CdHgSe2 [P3m1] by RPBE -> volume 30.9 Å³/atom
NaN3 [R-3m] by LDA -> volume 13.4 Å³/atom
tetragonal zirconium dihydride, uniaxial strain ε = -1.2% along [100] by PET-OMAD-S (machine-learned potential) -> volume 8.9 Å³/atom; vs lab value: unstrained ZrH2 (I4/mmm): volume 9.25 Å³/atom (diffraction)
half-Heusler magnesium silver antimonide, under an applied pressure of 1.5 GPa by PBEsol -> volume 22.1 Å³/atom; vs lab value: MgAgSb (I-4c2) at ambient pressure: volume 22.27 Å³/atom (diffraction)
zinc-blende ZnS [F-43m] by SevenNet-l3i5 (machine-learned potential) -> volume 20.2 Å³/atom; vs lab value: volume 19.84 Å³/atom (diffraction)
zirconium carbide ZrC₂ [P6/mmm, hexagonal] by r2SCAN+SOC -> volume 9.8 Å³/atom
zincblende zinc selenide [F4̄3m, cubic], biaxially strained by -2% in the (001) plane by PET-OMat-S+D3(BJ) (machine-learned potential) -> volume 22.3 Å³/atom; vs lab value: unstrained ZnSe (F-43m): volume 22.55 Å³/atom (diffraction)
rocksalt magnesium selenide [Fm3̄m, cubic] by PET-MAD-S 1.6 (machine-learned potential) -> volume 20.5 Å³/atom
Sr2NH [R-3m] by PET-OMAD-S (machine-learned potential) -> volume 19.1 Å³/atom
WMo₂ intermetallic [I4/mmm, tetragonal] by r2SCAN -> volume 15.7 Å³/atom
Al₂PAs [P4̄m2, tetragonal], biaxially strained by +1% in the (001) plane by r2SCAN -> volume 21.9 Å³/atom
molybdenum niobium nitride Mo₃NbN₄ [P4/mmm, tetragonal] by PET-OMat-S (machine-learned potential) -> volume 10.4 Å³/atom
gold gallium oxide AuGaO₂ [P6₃/mmc, hexagonal] by LDA -> volume 11.6 Å³/atom
aluminum antimonide [F4̄3m, cubic], under an applied pressure of 4 GPa by PBEsol -> volume 27.3 Å³/atom; vs lab value: AlSb (F-43m) at ambient pressure: volume 28.86 Å³/atom (diffraction)
bct Sn [I4/mmm] by PET-OMat-S (machine-learned potential) -> volume 27.8 Å³/atom; vs lab value: volume 29.51 Å³/atom (diffraction)
antifluorite magnesium germanide by SCAN -> volume 21.4 Å³/atom